DFT-HSE06 gives SrCaPb (space group Pnma) a theoretical smallest direct band-gap energy E_g,dir of 0.63 eV and a D_calc of 5.15 g/cm^3.
DFT-HSE06 gives BaDy2PdO5 (space group P4/mbm) (remark: 4f moments left out) a total magnetic moment per atom of 0.0 μB per atom.
DFT-r2SCAN predicts that ScC6 (space group R-3m) has a volume of 9 Å³/atom.
HSEsol gives BaCu2ThTe4 (space group C2/m) a theoretical smallest direct band-gap energy E_g,dir of 1.20 eV, a D_calc of 6.79 g/cm^3 and a signed distance to the hull of all other phases (positive above) of -1 meV per atom.
DFT-HSE06 predicts that Pb3(IO3)2F4 (space group C2/m) has a theoretical smallest direct band-gap energy E_g,dir of 4.84 eV.
DFT-r2SCAN gives Na2TlSb (space group Fm-3m) a bulk modulus K of 27 GPa.
DFT-r2SCAN predicts that Ra4Bi3O10 (space group I4/mmm) has a total magnetic moment per atom of 0.0 μB per atom.
DFT-r2SCAN gives VMn4CoAl2 (space group R3m) a maximum local moment m_max of 3.49 μB, a saturation magnetic polarisation J_s of 0.23 T and a spin polarization ratio at the Fermi energy (absolute value) of 65 %.
BEEF-vdW gives LiAlO2 (space group I-42d) (compare: structure) a BEEF-vdW formation energy of -2.768 eV atom⁻¹, a BEEF-vdW ensemble spread in E_form of 0.331 eV atom⁻¹, an uncertainty in the energy above the trial's reported lower-energy polymorph of 40 meV per atom and a proportion of the ensemble in which it is energetically favoured over the lower-lying structure from its trial report of 68 %. Measurements on LiAlO2 (P41212) find a formation enthalpy of -1190 kJ/mol, or -3.08 eV/atom (298 K, Kubaschewski's thermochemical tables).
DFT-HSE06 gives KGeBr3 (space group P213) a theoretical band gap E_g of 3.9 eV.
DFT-r2SCAN gives Rb2Sn2O3 (space group R-3m) a total magnetic moment per atom of 0.0 μB per atom.
DFT-r2SCAN gives NbCrB4 (space group P6/mmm) a D_calc of 6.04 g/cm^3, a signed distance to the hull of all other phases (positive above) of -22 meV per atom, a cohesive energy of the solid of 6.36 eV atom⁻¹ and a DOS at E_F of 0.25 per eV per atom.